First-principles data

CuInAl in P4/nmm was studied in DFT-r2SCAN, where its average volume per atom equals 18.1 Å^3/atom.
Within r2SCAN+U, the cesium cobalt fluoride Cs3CoF5 in I4/mcm, tetragonal is found to have an average volume per atom of 22.3 Å^3/atom.
hatchite (TlAgPbAs2S5) was studied in r2SCAN+rVV10, where its average volume per atom equals 23.8 Å^3/atom.
the copper aluminum silicide Cu14AlSi in Amm2, orthorhombic was studied in DFT-r2SCAN, where its average volume per atom equals 11.7 Å^3/atom.
intermetallic Y2Ni15Ir2 in R-3m, rhombohedral was studied in DFT-r2SCAN, where its average volume per atom equals 12.7 Å^3/atom.
cubic double perovskite Pb2MgWO6 was studied in DFT-r2SCAN, where its average volume per atom equals 12.7 Å^3/atom. As measured, Pb2MgWO6 (Pnma) has a volume of 12.90 Å³/atom (diffraction).
Within DFT-r2SCAN, intermetallic MnAgZn2 in Fm-3m, cubic is found to have an average volume per atom of 14.9 Å^3/atom.
intermetallic Mg2Au2Ga in P4/mbm, tetragonal was studied in DFT-r2SCAN, where its average volume per atom equals 18.5 Å^3/atom.